Computed values

## Ni2Sc3GeSi2 (No. 63)
DFT (PBE) results
unit-cell parameter a: 3.988 Å
unit-cell edge length b: 9.756 Å
unit cell dimension c: 13.17 Å

## La5LuO9 (P3m1)
DFT (PBEsol) results
electron effective mass m*: 1.10 m₀

## fcc Pt
LAK results
DOS at the Fermi level: 2.075 states/eV per atom
Fermi velocity averaged over the Fermi surface: 3.818 10⁵ m/s

## ZnCd5Se6 (No. 164)
PET-OMAD-S (machine-learned potential) results
formation energy per atom: -0.45 eV atom⁻¹

## Ru5CoLu2B4 (No. 65), +1% biaxial strain in the (010) plane
DFT (PBEsol) results
unit-cell parameter a: 5.490 Å
unit-cell edge length b: 9.060 Å
unit cell dimension c: 6.011 Å
crystallographic density Dx: 10.64 g/cm^3
average nearest-neighbour interatomic distance: 2.281 Å
distance from cobalt to the closest atom in its first coordination shell: 2.109 Å

## Ni2SSe (No. 99)
PBE+D3(BJ) results
average volume per atom: 16.5 Å³/atom

## NiCoTe2 (No. 164), -2% uniaxial strain along [0001]
DFT (PBEsol) results
lowest ω_opt(Γ) (< 0 if imaginary): 81.72 cm^-1

## GeSi3 (No. 5), -3% biaxial strain in the (001) plane
DFT (PBEsol) results
remark: without LO-TO splitting
highest optical phonon frequency at Γ: 537 cm^-1
expt.: Si0.75Ge0.25 (diamond-type random alloy, Fd-3m): highest zone-centre phonon = 502 cm⁻¹ (film, 300 K, Raman scattering)

## SbSeI (No. 62)
PBE+D3(BJ) results
calculated electronic band gap: 1.31 eV
expt.: band gap = 1.66 eV (indirect)

## PbFe2SnO6 (P4/mmm)
r2SCAN meta-GGA results
average volume per atom: 11.4 Å³/atom

## Mg6SSe5 (No. 156)
DFT (PBE) results
calculated minimum direct band gap: 2.654 eV

## Pb3Y (No. 221)
r2SCAN meta-GGA results
calculated electronic band gap: 0.00 eV
expt.: band gap = 0 eV (L1_2, a metal, no gap)

## SnPtS2Se2 (P3m1)
rVV10 results
Hill-averaged shear modulus GH: 22.12 GPa
Young's modulus E in the Hill approximation: 56.83 GPa
elastic stiffness constant C11: 132.3 GPa
elastic stiffness constant C12: 43.70 GPa
elastic stiffness constant C13: 26.95 GPa
elastic stiffness constant C33: 33.72 GPa

## Sn2AlInO6 (No. 146), -0.5% biaxial strain in the (0001) plane
DFT-LDA results
calculated minimum direct band gap: 1.612 eV

## Zr3O (No. 182), +1.5% biaxial strain in the (10-10) plane
DFT (PBE) results
remark: doubtful: the average over energy may be far from the value at the Fermi level itself, and can even change the other way
DOS within ~0.2 eV of EF: 0.730 states/eV per atom

## NbNaS2 (No. 194)
DFT (PBE) results
elastic stiffness constant C33: 125.2 GPa
elastic stiffness constant C44: 40.71 GPa

## Hf2CN (No. 166), +3% biaxial strain in the (11-20) plane, other dimensions held
DFT (PBE) results
DOS within ~0.2 eV of EF: 0.238 states/eV per atom
Fermi velocity averaged over the Fermi surface: 8.610 10⁵ m/s
E_strain: 39.26 meV per atom
average in-plane stress (tensile positive): 16.26 GPa

## Al6GaN7 (No. 160), at 10 GPa
PBE+D3 results
calculated minimum direct band gap: 3.601 eV

## SnTiBa2O6 (No. 123), +1.2% biaxial strain in the (001) plane
DFT (PBEsol) results
unit-cell parameter a: 4.108 Å
unit cell dimension c: 8.025 Å
crystallographic density Dx: 6.586 g/cm^3
average nearest-neighbour interatomic distance: 2.174 Å
distance from oxygen to the closest atom in its first coordination shell: 1.935 Å
longest center-to-vertex distance in the O coordination polyhedron: 2.077 Å

## Ga7AlP2As6 (R3), +2.4% biaxial strain in the (0001) plane, other dimensions held
DFT (PBEsol) results
E_strain: 11.80 meV per atom
average in-plane stress (tensile positive): 3.835 GPa

## Pb2Co3La (No. 191), at 3 GPa
PET-OMat-S (machine-learned potential) results
average volume per atom: 19.0 Å³/atom

## SnGe (No. 194), at 4.5 GPa
r2SCAN meta-GGA results
average volume per atom: 22.5 Å³/atom

## Sn8CrY2 (No. 123)
DFT (PBE) results
largest local spin magnetic moment μ_spin: 2.810 μB

## AgBaTeF (No. 129)
DFT-LDA results
formation energy per atom: -2.09 eV atom⁻¹